Within MACE-MPA-0 (machine-learned potential), sudburyite (PdSb) (P63/mmc) is found to have a formation energy of -0.4 eV per atom.
Within PBEsol, the (10-10) surface of VSe (P63/mmc) (12.7 Å film) is found to have a computed band gap of 0.0 eV.
Within PBE, ZrTiNbN$_3$ (I4mm) is found to have a density of states within about 0.4 eV of the Fermi level of 0.407 states/eV per atom.
ordered Hf$_{0.75}$Zr$_{0.25}$Se$_2$ (P-3m1) was studied in PBEsol (remark: doubtful: it includes the strain energy of another functional's geometry), where its formation energy equals -1.3 eV per atom.
Within rev-vdW-DF2, a freestanding sheet of Pt$_3$Te$_2$ (I4/mmm) (4 monolayers) (remark: doubtful) is found to have a density of states within about 0.2 eV of the Fermi level of 0.431 states/eV per atom.
A (101)-oriented film of Ba-122 (~8 Å thick, outermost As replaced by Bi) was studied in LDA, where its computed band gap equals 0.0 eV.
InN (F-43m) was studied in PBEsol, where its lattice constant a equals 4.980 Å, its density equals 6.930 g/cm³, its mean distance to the nearest neighbour equals 2.156 Å and its shortest distance between two atoms equals 2.156 Å. Experimentally, it has a = 4.98 Å (cubic, 300 K) and a density of 6.97 g/cm³ (cubic, X-ray).
Within PBE, an ordered Ta$_{0.5}$Nb$_{0.5}$N(100) slab (Imm2) (8.9 Å slab) is found to have a work function of 4.3 eV.
An As-on-S substitution ($\mathrm{As_{S}}$) (7-fold site) in dicesium trisulfide (Cmc2$_1$) (As doping level: 5.56%) was studied in PBEsol, where its computed widest gap near the Fermi level equals 0.571 eV and its computed gap between filled and empty levels equals 0.551 eV.
Within SevenNet-l3i5+D3(BJ) (machine-learned potential), a neutral Se-site vacancy ($\mathrm{V_{Se}}$) in a sheet of InGaSSe (36-atom simulation cell, with respect to the elemental phases) is found to have a formation energy of 2.3 eV.
a zinc(II) selenide(110) slab (10.0 Å slab) was studied in rev-vdW-DF2, where its ionization potential equals 5.8 eV. As measured, the (110) surface of ZnSe (F-43m) has an ionisation energy of 6.82 eV ((110) face).
Within PBEsol, a Be$_3$CdS$_3$Se(11-20) slab (R3m) (3.6 Å slab) is found to have a mean distance to the nearest neighbour of 2.079 Å, a distance between the film's outermost nuclei of 2.995 Å and a shortest distance between two atoms of 1.991 Å.
Within r2SCAN, Co$_3$RuSi$_8$ (Pm-3m) is found to have a density of states within about 0.4 eV of the Fermi level of 0.383 states/eV per atom.
A neutral Si-site vacancy ($\mathrm{V_{Si}}$) in wurtzite carborundum (simulation box of 36 atoms) was studied in PBE (remark: doubtful), where its net spin moment of the cell equals 0.223 μB and its largest spin moment on one atom equals 0.280 μB.
A neutral Co interstitial ($\mathrm{Co_{i}}$) in fluorite-type cobalt disilicide (simulation box of 24 atoms) was studied in LDA, where its density of states within about 0.4 eV of the Fermi level equals 0.348 states/eV per atom.
HfTi$_2$Si$_3$O$_{12}$ (P1) was studied in MACE-MPA-0 (machine-learned potential), where its bulk modulus equals 24 GPa.